We ran a learned potential, on a structure that the potential relaxed and DFT didn't on NaMg2Pt3 (space group P63/mmc) and found that its MLIP-relaxed volume (no DFT relaxation) is 17.22 Å³/atom, its formation energy from a machine-learning potential on its own relaxed structure without DFT relaxation is -0.298 eV per atom and its MLP-predicted formation energy with respect to competing phases for a structure relaxed by the MLP only, without DFT is 308 meV per atom.
We ran a learned potential, on a structure that the potential relaxed and DFT didn't on Sc2GeO5 (space group P2_1/m) and found that its MLIP-relaxed volume (no DFT relaxation) is 12.78 Å³/atom, its formation energy from a machine-learning potential on its own relaxed structure without DFT relaxation is -3.204 eV per atom and its MLP-predicted formation energy with respect to competing phases for a structure relaxed by the MLP only, without DFT is 59 meV per atom. Experimentally, Sc2GeO5 (C2/c) has a volume of 12.69 Å³/atom (diffraction).
When Sc2Zr2C2NH2 (space group R-3m) is calculated with a learned potential, on a structure that the potential relaxed and DFT didn't, the MLIP-relaxed volume (no DFT relaxation) is 11.24 Å³/atom, the formation energy from a machine-learning potential on its own relaxed structure without DFT relaxation is -1.104 eV per atom and the MLP-predicted formation energy with respect to competing phases for a structure relaxed by the MLP only, without DFT is 65 meV per atom.
We ran a learned potential, on a structure that the potential relaxed and DFT didn't on Zr2BeGe3Se (space group P4/nmm) and found that its MLIP-relaxed volume (no DFT relaxation) is 16.92 Å³/atom, its formation energy from a machine-learning potential on its own relaxed structure without DFT relaxation is -0.784 eV per atom and its MLP-predicted formation energy with respect to competing phases for a structure relaxed by the MLP only, without DFT is 46 meV per atom.
When BiCu24HgAs7S31 (space group Cm) is calculated with a learned potential, on a structure that the potential relaxed and DFT didn't, the MLIP-relaxed volume (no DFT relaxation) is 18.41 Å³/atom, the formation energy from a machine-learning potential on its own relaxed structure without DFT relaxation is -0.268 eV per atom and the MLP-predicted formation energy with respect to competing phases for a structure relaxed by the MLP only, without DFT is 25 meV per atom.
We ran a learned potential, on a structure that the potential relaxed and DFT didn't on Al4Mo5ReN12 (space group Amm2) and found that its MLIP-relaxed volume (no DFT relaxation) is 9.55 Å³/atom, its formation energy from a machine-learning potential on its own relaxed structure without DFT relaxation is -0.769 eV per atom and its MLP-predicted formation energy with respect to competing phases for a structure relaxed by the MLP only, without DFT is 54 meV per atom.
We ran a learned potential, on a structure that the potential relaxed and DFT didn't on CsTi9N12 (space group C2/m) and found that its MLIP-relaxed volume (no DFT relaxation) is 13.02 Å³/atom, its formation energy from a machine-learning potential on its own relaxed structure without DFT relaxation is -1.382 eV per atom and its MLP-predicted formation energy with respect to competing phases for a structure relaxed by the MLP only, without DFT is 104 meV per atom.
We ran a learned potential, on a structure that the potential relaxed and DFT didn't on La2PdI (space group P4/mmm) and found that its MLIP-relaxed volume (no DFT relaxation) is 27.64 Å³/atom, its formation energy from a machine-learning potential on its own relaxed structure without DFT relaxation is -0.880 eV per atom and its MLP-predicted formation energy with respect to competing phases for a structure relaxed by the MLP only, without DFT is 166 meV per atom.
We ran a learned potential, on a structure that the potential relaxed and DFT didn't on Sr8Sn7TeO24 (space group P-1) and found that its MLIP-relaxed volume (no DFT relaxation) is 13.20 Å³/atom, its formation energy from a machine-learning potential on its own relaxed structure without DFT relaxation is -2.515 eV per atom and its MLP-predicted formation energy with respect to competing phases for a structure relaxed by the MLP only, without DFT is 42 meV per atom.
We ran a learned potential, on a structure that the potential relaxed and DFT didn't on La7Ni8InO32 (space group P1) and found that its MLIP-relaxed volume (no DFT relaxation) is 12.40 Å³/atom, its formation energy from a machine-learning potential on its own relaxed structure without DFT relaxation is -1.776 eV per atom and its MLP-predicted formation energy with respect to competing phases for a structure relaxed by the MLP only, without DFT is 219 meV per atom.
When Na2CaGeO4 (space group Pmn2_1) is calculated with a learned potential, on a structure that the potential relaxed and DFT didn't, the MLIP-relaxed volume (no DFT relaxation) is 14.72 Å³/atom, the formation energy from a machine-learning potential on its own relaxed structure without DFT relaxation is -2.360 eV per atom and the MLP-predicted formation energy with respect to competing phases for a structure relaxed by the MLP only, without DFT is 37 meV per atom.
We ran a learned potential, on a structure that the potential relaxed and DFT didn't on Ni3Ir2Be4Si2 (space group Immm) and found that its MLIP-relaxed volume (no DFT relaxation) is 10.73 Å³/atom, its formation energy from a machine-learning potential on its own relaxed structure without DFT relaxation is -0.496 eV per atom and its MLP-predicted formation energy with respect to competing phases for a structure relaxed by the MLP only, without DFT is 77 meV per atom.
When Nb2Ni2Sn (space group P4/mbm) is calculated with a learned potential, on a structure that the potential relaxed and DFT didn't, the MLIP-relaxed volume (no DFT relaxation) is 15.33 Å³/atom, the formation energy from a machine-learning potential on its own relaxed structure without DFT relaxation is -0.213 eV per atom and the MLP-predicted formation energy with respect to competing phases for a structure relaxed by the MLP only, without DFT is 76 meV per atom.
When ZrTa2Sb (space group P4/nmm) is calculated with a learned potential, on a structure that the potential relaxed and DFT didn't, the MLIP-relaxed volume (no DFT relaxation) is 20.46 Å³/atom, the formation energy from a machine-learning potential on its own relaxed structure without DFT relaxation is -0.186 eV per atom and the MLP-predicted formation energy with respect to competing phases for a structure relaxed by the MLP only, without DFT is 249 meV per atom.
We ran a learned potential, on a structure that the potential relaxed and DFT didn't on Ca3Lu4O9 (space group C2/m) and found that its MLIP-relaxed volume (no DFT relaxation) is 13.37 Å³/atom, its formation energy from a machine-learning potential on its own relaxed structure without DFT relaxation is -3.704 eV per atom and its MLP-predicted formation energy with respect to competing phases for a structure relaxed by the MLP only, without DFT is 36 meV per atom.
When Lu6Nb3C8 (space group P-31m) is calculated with a learned potential, on a structure that the potential relaxed and DFT didn't, the MLIP-relaxed volume (no DFT relaxation) is 13.92 Å³/atom, the formation energy from a machine-learning potential on its own relaxed structure without DFT relaxation is -0.590 eV per atom and the MLP-predicted formation energy with respect to competing phases for a structure relaxed by the MLP only, without DFT is 41 meV per atom.